Calculated properties

Formula, Space group, Case, Method, Remark, Result, observed
Cd₃HgTe₄(010), Cm, 6.9 Å thick layer, DFT-PBEsol, -, calculated E_g (direct) 1.595 eV, "Cd0.75Hg0.25Te (alloy, F-43m): optical gap = 1.03 eV (film, electrodeposited, annealed at 300 C, optical absorption)"
Mo₂S₃Se, P2₁/m, -, r²SCAN+rVV10, -, ΔH_f -0.98 eV/atom, -
hcp nickel, -, -, DFT-r2SCAN, -, "near-Fermi-level density of states (DOS, window half-width ≈ 0.2 eV) 1.635 states/eV per atom; spin polarization ratio near the Fermi energy -82.43 %; maximum local spin moment 0.737 μB", "Ni (Fm-3m): ordered moment = 0.62 μB (for Ni, neutron scattering)"
Ca₄InBi, P4mm, "hafnium on the calcium site (next to 1 Bi, 8 Ca and 4 In), 1/16 substitution", DFT-PBE, doubtful, "near-Fermi-level density of states (DOS, window half-width ≈ 0.4 eV) 0.794 states/eV per atom", -
silver, -, "(0001) thin film, approximately 14 Å thick, with Cu on the outermost Ag sites", PBE+rVV10L, -, vacuum work function 4.39 eV, -
Hf₂SSe₂Te, P3m1, "chlorine on the sulfur site, +1.2% biaxial strain in the (0001) plane (indexed on the ordered cell), 1 in 4", DFT-PBEsol, doubtful, "near-Fermi-level density of states (DOS, window half-width ≈ 0.4 eV) 0.263 states/eV per atom", -
InGaBP₃(112̄0), P3m1, 7.5 Å thick layer, HSEsol, -, electron affinity (EA) 4.02 eV, -
hafnium oxide, -, "(100) thin film, approximately 12 Å thick, with Se on the outermost O sites", DFT (LDA), -, VBM depth below vacuum 5.48 eV, -
cubic Laves phase NbCr₂, -, "tantalum on the niobium site, dopant: Ta, 25%", DFT-PBEsol, -, unit-cell parameter a 6.862 Å; average nearest-neighbor distance at the 16-coordinate dopant site 2.874 Å; relative change in mean atomic volume -0.116 %, -
SnPt₂Se₆, P3̄m1, -, rev-vdW-DF2, -, "near-Fermi-level density of states (DOS, window half-width ≈ 0.4 eV) 0.222 states/eV per atom", -
AlB2-type tantalum diboride, -, "neutral interstitial nitrogen, biaxial ε_∥ = +0.75% on (0001), 24 atoms/cell", DFT-PBE, -, "near-Fermi-level density of states (DOS, window half-width ≈ 0.4 eV) 0.294 states/eV per atom", -
NiIn₂, I4/mcm, -, DFT-PBE, -, ΔH_f -0.11 eV/atom, -